DFT results

crystal, space group, theory, remark, result, experiment
strontium metagermanate (SrGeO₃), #221, GGA-PBE, -, mean atomic volume 11.4 Å3/atom, "SrGeO3 (C2/c): volume 15.91 Å³/atom (293 K, diffraction)"
K₂Sn₂S₅, #15, LDA, -, a 10.909 Å; lattice parameter b 7.566 Å; c-axis lattice parameter 11.371 Å; beta 107.67 deg, -
Bi12GeO20, I23, r²SCAN+D3, -, static dielectric constant κ 34.1, static permittivity 38 (constant strain)
thortveitite-type dimanganese diphosphate, -, r²SCAN+D3, D3 may have made this false, μ_spin(Mn) 4.21 μB, -